Computed values

compound  symmetry  system  functional  remark  result  lab value
Ir7Sb  Fm-3m  -  GFN1-xTB (tight binding)  -  polycrystalline longitudinal elastic wave velocity vl 4.265 km/s; transverse elastic wave velocity in the polycrystal 2.468 km/s; Debye temperature from elastic constants 337.1 K  -
Y2SiSe  R-3m  -  DFT (PBEsol)  -  K0 73 GPa  -
Mo2VPb2Se10  P-3m1  -  OFR2  -  density of states within about 0.4 eV of the Fermi energy 0.755 states/eV per atom; spin polarization near EF 18.09 %; largest atomic spin magnetic moment 1.401 μB  -
Ni3Pd2PtMnFe  Pm  external pressure of 4.5 GPa  DFT (PBEsol)  -  a-axis lattice constant 4.516 Å; unit-cell edge length b 2.644 Å; lattice parameter c 8.496 Å; crystallographic density Dx 11.59 g/cm^3; mean NN distance 2.526 Å; shortest bond length from Fe to its first coordination sphere 2.548 Å  -
Cu2AgBr4  P-42m  external pressure of 1 GPa  PBEsol+D3(BJ)  -  density of states within about 0.2 eV of the Fermi energy 0.933 states/eV per atom  -
AlGa5As4Sb2  P3m1  -  DFT (r2SCAN)  -  volume 25 A^3/atom  -
V4CoNi3Si4  Pmm2  -  DFT (r2SCAN)  -  volume 13 A^3/atom  -
SrBi2O6  P-31m  -  mBJ  -  median energy of optical transitions 7.963 eV  -
ordered Ge0.5Si0.5O2  I41md  -1.5% isotropic strain within the (001) plane  hybrid DFT (HSE06)  -  calculated smallest direct gap 5.504 eV  -
Cu2ZrS3  Cc  -  DFT (PBEsol)  -  volume 19 A^3/atom  -
Nb2HfP  Cmcm  +4.5% isotropic strain within the (001) plane  DFT (PBEsol)  -  density of states within about 0.2 eV of the Fermi energy 0.464 states/eV per atom; ΔE vs. the undeformed cell 59.62 meV/atom; mean in-plane normal stress in the tension-positive convention 11.88 GPa  -
CH4  I-43m  at 1 GPa  non-SCC DFTB+LJ (tight binding)  doubtful  hole eff. mass (directional harmonic avg.) 7.054 mₑ  -
HgSiSe  P3m1  -  DFT (PBEsol)  -  mean NN distance 2.626 Å; a-axis lattice constant 3.670 Å; mean distance between the silicon site and the 6 closest atoms 2.667 Å  -
VHfO4  P-421m  -  DFT (r2SCAN)  -  density of states within about 0.4 eV of the Fermi energy 0.344 states/eV per atom; spin polarization near EF 100 %; largest atomic spin magnetic moment 1.085 μB  -
TaNiF6  Fm-3m  in the unit cell of PdTaF6  DFT (r2SCAN)  -  net magnetic moment μ 0.1 μ_B/atom  -
AlMnBi2O6  P4/mmm  -  DFT (r2SCAN)  -  density of states within about 0.2 eV of the Fermi energy 0.187 states/eV per atom; spin polarization near EF 83.05 %; largest atomic spin magnetic moment 3.618 μB  -
BiNi2SbO8  Imm2  -  hybrid DFT (HSE06)  -  net magnetic moment μ 0.2 μ_B/atom  -
Sn8GeSi7  P-4  -  hybrid DFT (HSE06)  -  calculated band gap Eg 0.7 eV  -
w-InN  -  -  revTPSS  -  calculated band gap Eg 0.0 eV  band gap 0.7 eV (photoluminescence)
PbNb4C2  R-3m  -  DFT (PBEsol)  -  volume 15 A^3/atom  -
AlAuV4B2  P-6m2  -  MACE-MPA-0 (machine-learned potential)  -  stiffness matrix element C44 69.23 GPa; VRH Poisson's ratio 0.315; polycrystalline longitudinal elastic wave velocity vl 5.199 km/s; transverse elastic wave velocity in the polycrystal 2.703 km/s; Debye temperature from elastic constants 384.0 K  -
ZnHg3Cd2S6  P3m1  -  DFT (r2SCAN)  -  ΔEf -0.5 eV atom⁻¹  -
SrCa3Ru2Ga2  Cm  -  DFT (r2SCAN)  -  density of states within about 0.4 eV of the Fermi energy 0.636 states/eV per atom  -
In2PdLaSi  I4mm  shear strain of +5.4% between the [001] and [100] directions  DFT (r2SCAN)  -  density of states within about 0.2 eV of the Fermi energy 0.286 states/eV per atom; ΔE vs. the undeformed cell 8.993 meV/atom; shear component of the stress tensor 2.373 GPa  -
TlNaGeF6  F-43m  -  DFT (PBEsol)  without LO-TO splitting  ω_max(Γ) 590 cm-1  -
CaGeCl4  C2/m  on the lattice of CaSnCl4  r2SCAN-L  -  hole eff. mass (directional harmonic avg.) 1.448 mₑ  -
BaCaPCl  R3m  -  r2SCANh  -  calculated smallest direct gap 2.268 eV  -
Sn2PtLaSi  I4mm  -  DFT (PBEsol)  -  volume 22 A^3/atom  -
MnZrO4  P21/c  external pressure of 6 GPa  LAK  -  largest atomic spin magnetic moment 2.831 μB  -
WVB2  Amm2  -  TM  -  volume 10 A^3/atom  -
MnV3Zn2O8  R-3m  (0001) plane strained biaxially by +1.5%, remaining dimensions unchanged  DFT (r2SCAN)  -  net magnetic moment μ 0.7 μ_B/atom  -
Pt15Mn  Pm-3m  -  DFT (PBEsol)  -  net magnetic moment μ 0.2 μ_B/atom  -